{"formula": "Pt6TaSb", "sg": "P4/mmm, tetragonal", "xc": "PBEsol", "volume [Å³ per atom]": 16.0}
{"formula": "SnCu4GeTe6", "sg": "Cm, monoclinic", "xc": "LDA", "density of states within about 0.4 eV of the Fermi level [states/eV per atom]": 0.232}
{"formula": "Ga3V2Ti", "sg": "Cmmm, orthorhombic", "xc": "MACE-MPA-0 (machine-learned potential)", "bulk modulus [GPa]": 137}
{"formula": "Mg5Se4Te", "sg": "R3m, rhombohedral", "xc": "PET-MAD-S 1.6 (machine-learned potential)", "energy of formation [eV per atom]": -1.38}
{"formula": "InCuCo", "sg": "I4mm, tetragonal", "xc": "WC", "remark": "without LO-TO splitting", "top optical phonon [cm⁻¹]": 224}
{"formula": "SnGeSi6", "sg": "I-4, tetragonal", "case": "(100)-plane biaxial strain: +2.4%", "xc": "TASK", "hole mass (harmonic mean over directions) [m_e]": 0.168}
{"formula": "CuPt4Ni3", "sg": "P4/mmm, tetragonal", "case": "+3% axial strain in the [001] direction", "xc": "PBEsol", "energy relative to the unstrained cell [meV/atom]": 5.678, "uniaxial stress, positive in tension [GPa]": 4.772}
{"formula": "Sc2Fe6N", "sg": "P4/mmm, tetragonal", "xc": "r2SCAN", "remark": "doubtful", "volume [Å³ per atom]": 12.5}
{"formula": "Co2C", "sg": "P-31m, trigonal", "case": "fixed Co2N cell", "xc": "r2SCAN", "density of states within about 0.2 eV of the Fermi level [states/eV per atom]": 1.044}
{"formula": "Mo14NbTi", "sg": "Cmmm, orthorhombic", "xc": "PET-MAD-S 1.6 (machine-learned potential)", "remark": "without LO-TO splitting", "top optical phonon [cm⁻¹]": 260}
{"formula": "K2MnCl4Br2", "sg": "I4/mmm", "case": "+1.2% uniaxial strain along [001]", "xc": "r2SCAN", "remark": "doubtful", "hole mass (harmonic mean over directions) [m_e]": 1.207}
{"formula": "Sn3Pd", "sg": "Pmmn, orthorhombic", "xc": "MACE-MPA-0 (machine-learned potential)", "volume [Å³ per atom]": 23.9, "expt.": "Sn3Pd (Cmce): volume = 22.45 Å³/atom (diffraction)"}
{"formula": "NbNi5Pd3", "sg": "Imm2", "xc": "r2SCAN", "density of states within about 0.2 eV of the Fermi level [states/eV per atom]": 0.883, "spin polarisation near the Fermi level [%]": -58.13, "largest spin moment on one atom [μB]": 0.641}
{"formula": "Cu2ZnSiSe4", "sg": "Pmn21", "xc": "r2SCANh", "calculated smallest direct gap [eV]": 1.607, "expt.": "smallest direct gap = 2.35 eV (wurtz-stannite, 300 K)"}
{"formula": "AlLiSiGeO6", "sg": "P2, monoclinic", "xc": "GW (G0W0 from HSE06)", "calculated smallest direct gap [eV]": 8.180}
{"formula": "Cu6Hf2C", "sg": "Fm-3m, cubic", "xc": "WC", "density of states within about 0.2 eV of the Fermi level [states/eV per atom]": 0.816}
{"formula": "PdNb3Ta2", "sg": "Cmmm, orthorhombic", "xc": "r2SCAN", "volume [Å³ per atom]": 17.4}
{"formula": "C4H12Br4CuN2", "sg": "C2/c, monoclinic", "case": "at a pressure of 9 GPa", "xc": "HSE06+D3", "largest spin moment on one atom [μB]": 0.523}
{"formula": "Ru5Rh3", "sg": "P2/m, monoclinic", "xc": "r2SCAN", "shortest distance from Ru to its first shell of neighbours [Å]": 2.662, "longest distance from Ru to its first shell of neighbours [Å]": 2.696}
{"formula": "ScSrS2", "sg": "R-3m, rhombohedral", "xc": "AM05", "density of states within about 0.4 eV of the Fermi level [states/eV per atom]": 0.439}
{"formula": "Sn4CGe3", "sg": "P3m1", "case": "+3.6% shear strain between [0001] and [1-100]", "xc": "r2SCAN", "density of states within about 0.2 eV of the Fermi level [states/eV per atom]": 0.229, "energy relative to the unstrained cell [meV/atom]": 2.778, "shear stress [GPa]": 1.033}
{"formula": "Cd2In2O5", "sg": "R3m", "xc": "MACE-MPA-0 (machine-learned potential)", "bulk modulus [GPa]": 117}
{"formula": "CoIr3", "sg": "Pm-3m", "case": "+1.2% biaxial strain in the (001) plane", "xc": "PBEsol+SOC", "density of states within about 0.2 eV of the Fermi level [states/eV per atom]": 1.411, "mean Fermi velocity [10⁵ m/s]": 3.634}
{"formula": "Bi2Zr3Sb", "sg": "Cmcm, orthorhombic", "case": "-3% axial strain in the [010] direction", "xc": "r2SCAN", "remark": "doubtful", "energy relative to the unstrained cell [meV/atom]": 12.54}
{"formula": "CrTa2Ge3C6", "sg": "P3m1, trigonal", "case": "fixed Ta2TiGe3C6 cell", "xc": "PBEsol", "net moment [μB per atom]": 0.13}
{"formula": "Ti6Co4Si3Ge3", "sg": "Amm2", "case": "on the lattice of Hf6Co4Si3Ge3", "xc": "HSE06", "calculated band gap [eV]": 0.00}
{"formula": "KHF2", "sg": "R-3m, rhombohedral", "xc": "PBEsol", "energy of formation [eV per atom]": -2.34, "expt.": "KHF2 (I4/mcm): formation enthalpy = -927.7 kJ/mol, or -2.404 eV/atom (298.15 K)"}
{"formula": "WV6", "sg": "R-3, rhombohedral", "case": "fixed Ta6W cell", "xc": "PBEsol", "calculated band gap [eV]": 0.00}
{"formula": "Hg4Cd2Se3S3", "sg": "P1, triclinic", "case": "(010)-plane biaxial strain: -1%", "xc": "Stillinger-Weber (force field)", "energy relative to the unstrained cell [meV/atom]": 1.691, "mean in-plane stress, positive in tension [GPa]": -1.035}
{"formula": "α-ReCsO4", "sg": "I41/amd, tetragonal", "case": "at a pressure of 4 GPa", "xc": "PET-OMat-S (machine-learned potential)", "volume [Å³ per atom]": 19.5}
{"formula": "VBaAs2O8", "sg": "C2/m, monoclinic", "xc": "r2SCAN", "net moment [μB per atom]": 0.08}
{"formula": "CrTa2Hf3N6", "sg": "P3m1, trigonal", "xc": "PBEsol+SOC", "net moment [μB per atom]": 0.18}